Computed values

| Crystal | Symmetry | System | Functional | Remark | Result | measured |
|---|---|---|---|---|---|---|
| wurtzite ZnS | P63mc | -0.75% biaxial strain in the (10-10) plane | DFT-PBEsol | - | unit-cell parameter c 6.164 Å; crystallographic density Dx 4.239 g cm⁻³; average nearest-neighbor distance 2.313 Å; minimum first-shell distance around S 2.313 Å; longest S–neighbour distance in the first coordination sphere 2.317 Å; strain component in the direction normal to (10-10) 0.643 % | unstrained ZnS (wurtzite 2H, P63mc): density 4.09 g/cm³ (X-ray density); unstrained ZnS (wurtzite, P63mc): a = 3.811, c = 6.234 Å (from (10-10) surface unit mesh, LEED intensity analysis) |
| In2N5Sc2Y | R-3m | biaxial ε∥ = +1%, (11-20) plane | DFT-PBEsol | - | unit-cell parameter c 39.69 Å; crystallographic density Dx 6.369 g cm⁻³; average nearest-neighbor distance 2.301 Å; minimum first-shell distance around N 2.260 Å; longest N–neighbour distance in the first coordination sphere 2.361 Å; strain component in the direction normal to (11-20) -0.564 % | - |
| Pb3S2Se3Sn2 | R3m | biaxial ε∥ = -3%, (001) plane | DFT-PBEsol | - | unit-cell parameter c 53.26 Å; crystallographic density Dx 7.500 g cm⁻³; average nearest-neighbor distance 2.934 Å; minimum first-shell distance around S 2.852 Å; longest S–neighbour distance in the first coordination sphere 2.951 Å; strain component in the direction normal to (001) 3.257 % | - |
| CsP2Ti2 | I4/mmm | - | DFT-PBE | doubtful | unit-cell parameter c 14.86 Å | - |
| Hf3Si3N8 | R3 | +0.5% uniaxial strain along [1-100] | DFT-PBEsol | - | unit-cell parameter c 6.663 Å; crystallographic density Dx 7.554 g cm⁻³; average nearest-neighbor distance 1.803 Å; minimum first-shell distance around Hf 1.963 Å; longest Hf–neighbour distance in the first coordination sphere 2.198 Å; average transverse strain -0.149 % | - |
| matlockite (ClFPb) | - | biaxial ε∥ = -3%, (100) plane | DFT-PBEsol | - | unit-cell parameter c 6.978 Å; crystallographic density Dx 7.507 g cm⁻³; average nearest-neighbor distance 2.661 Å; minimum first-shell distance around Cl 3.048 Å; longest Cl–neighbour distance in the first coordination sphere 3.538 Å; strain component in the direction normal to (100) 3.336 % | unstrained ClFPb (matlockite, P4/nmm): a = 4.11, c = 7.233 Å, density 7.1 g/cm³ |
| InN7Sc6 | R-3m | -2% strain applied along the [11-20] axis | DFT-PBEsol | - | unit-cell parameter c 54.57 Å; crystallographic density Dx 5.086 g cm⁻³; average nearest-neighbor distance 2.224 Å; minimum first-shell distance around N 2.205 Å; longest N–neighbour distance in the first coordination sphere 2.314 Å; average transverse strain 0.417 % | - |
| Ge2ZrSnO6 | R3m | +2% biaxial strain in the (10-10) plane | DFT-PBEsol | - | unit-cell parameter c 14.89 Å; crystallographic density Dx 5.286 g cm⁻³; average nearest-neighbor distance 2.003 Å; minimum first-shell distance around O 1.994 Å; longest O–neighbour distance in the first coordination sphere 2.221 Å; strain component in the direction normal to (10-10) -1.736 % | - |
| O2Si | I-4 | biaxial ε∥ = +0.75%, (110) plane | DFT-PBE | - | unit-cell parameter c 5.124 Å; crystallographic density Dx 1.979 g cm⁻³; average nearest-neighbor distance 1.624 Å; minimum first-shell distance around O 1.621 Å; longest O–neighbour distance in the first coordination sphere 1.628 Å; strain component in the direction normal to (110) -0.102 % | unstrained O2Si (amorphous): density 2.27 g/cm³ (300 K) |
| CdO6Sn2Zn | R3 | biaxial ε∥ = +0.75%, (10-10) plane | DFT (LDA) | - | unit-cell parameter c 14.32 Å; crystallographic density Dx 7.114 g cm⁻³; average nearest-neighbor distance 2.048 Å; minimum first-shell distance around O 2.028 Å; longest O–neighbour distance in the first coordination sphere 2.284 Å; strain component in the direction normal to (10-10) -0.666 % | - |
| TiSeTe | R3m | - | PBE+D3(BJ) | doubtful | unit-cell parameter c 19.49 Å | - |
| PtS | P4_2/mmc | biaxial ε∥ = +1.5%, (100) plane | DFT-PBEsol | - | unit-cell parameter c 6.161 Å; crystallographic density Dx 10.15 g cm⁻³; average nearest-neighbor distance 2.318 Å; minimum first-shell distance around Pt 2.314 Å; longest Pt–neighbour distance in the first coordination sphere 2.329 Å; strain component in the direction normal to (100) -1.453 % | unstrained PtS (cooperite, P42/mmc): a = 3.47, c = 6.1 Å, density 10.254 g/cm³ (X-ray) |
| BInN2 | P-6m2 | - | r2SCAN+rVV10 | doubtful: two programs disagree under rev-vdW-DF2 | unit-cell parameter c 6.654 Å | - |
| MoReS2Se2 | P-6m2 | +1.5% uniaxial strain along [11-20] | PBE+D3(BJ) | - | unit-cell parameter c 12.44 Å; crystallographic density Dx 7.716 g cm⁻³; average nearest-neighbor distance 2.464 Å; minimum first-shell distance around Mo 2.401 Å; longest Mo–neighbour distance in the first coordination sphere 2.411 Å; average transverse strain -0.341 % | - |
| SZr | P4/nmm | biaxial ε∥ = -2.25%, (001) plane | DFT (LDA) | doubtful | unit-cell parameter c 5.513 Å; average nearest-neighbor distance 2.555 Å; minimum first-shell distance around Zr 2.555 Å; longest Zr–neighbour distance in the first coordination sphere 2.781 Å; strain component in the direction normal to (001) 2.622 % | unstrained SZr (tetragonal, P4/nmm): a = 3.55, c = 6.31 Å |
| AsCu4Sb | P4mm | +2% strain applied along the [100] axis | DFT-PBEsol | - | unit-cell parameter c 5.908 Å; crystallographic density Dx 8.350 g cm⁻³; average nearest-neighbor distance 2.501 Å; minimum first-shell distance around As 2.515 Å; longest As–neighbour distance in the first coordination sphere 2.757 Å; average transverse strain -0.576 % | - |
| ScBi2AlO6 | R3 | +3% biaxial strain in the (0001) plane | DFT-PBE | doubtful | unit-cell parameter c 13.96 Å; strain component in the direction normal to (0001) -0.884 % | - |
| Au2O4SnSr | P-3m1 | biaxial ε∥ = +3.6%, (10-10) plane | DFT (LDA) | - | unit-cell parameter c 12.62 Å; crystallographic density Dx 8.239 g cm⁻³; average nearest-neighbor distance 2.055 Å; minimum first-shell distance around Sr 2.425 Å; longest Sr–neighbour distance in the first coordination sphere 2.434 Å; strain component in the direction normal to (10-10) -5.424 % | - |
| Zr3BC2 | I4/mmm | at 16 GPa | DFT-PBE | doubtful | unit-cell parameter c 13.94 Å; average nearest-neighbor distance 2.286 Å | - |
| CoCu | P-6m2 | -1% strain applied along the [11-20] axis | DFT-PBEsol | - | unit-cell parameter c 4.190 Å; crystallographic density Dx 9.303 g cm⁻³; average nearest-neighbor distance 2.436 Å; minimum first-shell distance around Co 2.436 Å; longest Co–neighbour distance in the first coordination sphere 2.531 Å; average transverse strain 0.317 % | - |
| CNNbTa | R3m | biaxial ε∥ = +1.5%, (11-20) plane | DFT (LDA) | - | unit-cell parameter c 15.52 Å; crystallographic density Dx 11.42 g cm⁻³; average nearest-neighbor distance 2.176 Å; minimum first-shell distance around Ta 2.152 Å; longest Ta–neighbour distance in the first coordination sphere 2.271 Å; strain component in the direction normal to (11-20) -0.940 % | - |
| BiLi | P4/mmm | +0.8% strain applied along the [100] axis | DFT-PBEsol | doubtful: the k-mesh, or the interpolation on it, may be too coarse | unit-cell parameter c 4.160 Å; crystallographic density Dx 7.802 g cm⁻³; average nearest-neighbor distance 3.139 Å; minimum first-shell distance around Li 3.139 Å | unstrained BiLi (α, L1_0, P4/mmm): a = 3.361, c = 4.24 Å; unstrained BiLi (tetragonal, P4/mmm): density 7.43 g/cm³ (X-ray) |
| CHfNTi | R3m | -0.5% strain applied along the [11-20] axis | DFT-PBE | - | unit-cell parameter c 15.41 Å; crystallographic density Dx 9.505 g cm⁻³; average nearest-neighbor distance 2.203 Å; minimum first-shell distance around Hf 2.252 Å; longest Hf–neighbour distance in the first coordination sphere 2.261 Å; average transverse strain 0.106 % | - |
| Ba2BiSbO6 | R-3 | -1.6% biaxial strain in the (10-10) plane | DFT-PBEsol | - | unit-cell parameter c 14.39 Å; crystallographic density Dx 7.614 g cm⁻³; average nearest-neighbor distance 2.169 Å; minimum first-shell distance around Bi 2.297 Å; longest Bi–neighbour distance in the first coordination sphere 2.315 Å; strain component in the direction normal to (10-10) 1.587 % | unstrained Ba2BiSbO6 (R-3): a = 6.057, c = 14.781 Å (diffraction) |
| HfTi3O8 | P-4m2 | +0.5% biaxial strain in the (100) plane | DFT-PBEsol | - | unit-cell parameter c 9.841 Å; crystallographic density Dx 5.181 g cm⁻³; average nearest-neighbor distance 1.962 Å; minimum first-shell distance around Hf 1.996 Å; longest Hf–neighbour distance in the first coordination sphere 2.167 Å; strain component in the direction normal to (100) -0.395 % | - |
| HfZrGe2O8 | I-4 | -1.5% uniaxial strain along [110] | DFT-PBE | - | unit-cell parameter c 10.68 Å; crystallographic density Dx 7.091 g cm⁻³; average nearest-neighbor distance 1.846 Å; minimum first-shell distance around Hf 2.114 Å; longest Hf–neighbour distance in the first coordination sphere 2.279 Å; average transverse strain 0.495 % | - |
| MnFeCo6 | P4/mmm | +1.2% biaxial strain in the (100) plane | DFT-PBEsol | - | unit-cell parameter c 7.008 Å; crystallographic density Dx 9.168 g cm⁻³; average nearest-neighbor distance 2.433 Å; minimum first-shell distance around Fe 2.450 Å; longest Fe–neighbour distance in the first coordination sphere 2.500 Å; strain component in the direction normal to (100) -1.070 % | - |
| Li2PdPtZn4 | R-3m | -3% strain applied along the [11-20] axis | DFT (LDA) | - | unit-cell parameter c 20.62 Å; crystallographic density Dx 9.150 g cm⁻³; average nearest-neighbor distance 2.567 Å; minimum first-shell distance around Pd 2.570 Å; longest Pd–neighbour distance in the first coordination sphere 2.573 Å; average transverse strain 1.509 % | - |
| TlSbO3 | R-3 | - | DFT-r2SCAN | doubtful | unit-cell parameter c 21.99 Å | a = 5.315, c = 21.514 Å (powder, X-ray diffraction) |
| hcp Li | P63/mmc | +1% uniaxial strain along [11-20] | DFT-PBE | - | unit-cell parameter c 5.061 Å; crystallographic density Dx 0.572 g cm⁻³; average nearest-neighbor distance 3.018 Å; minimum first-shell distance around Li 3.018 Å; longest Li–neighbour distance in the first coordination sphere 3.095 Å; average transverse strain -0.518 % | unstrained Li (P63/mmc): a = 3.111, c = 5.093 Å (78 K, diffraction); unstrained Li (hcp, P63/mmc): density 0.544 g/cm³ (78 K, X-ray diffraction) |
| Ge3O8Si | R-3 | biaxial ε∥ = -3%, (10-10) plane | DFT-r2SCAN | - | unit-cell parameter c 7.904 Å; crystallographic density Dx 6.501 g cm⁻³; average nearest-neighbor distance 1.820 Å; minimum first-shell distance around Ge 1.848 Å; longest Ge–neighbour distance in the first coordination sphere 1.954 Å; strain component in the direction normal to (10-10) 1.891 % | - |
| Mg5O6Zn | P31m | biaxial ε∥ = +3%, (10-10) plane | DFT-r2SCAN | - | unit-cell parameter c 5.234 Å; crystallographic density Dx 3.220 g cm⁻³; average nearest-neighbor distance 1.983 Å; minimum first-shell distance around Mg 1.978 Å; longest Mg–neighbour distance in the first coordination sphere 2.006 Å; strain component in the direction normal to (10-10) -2.644 % | - |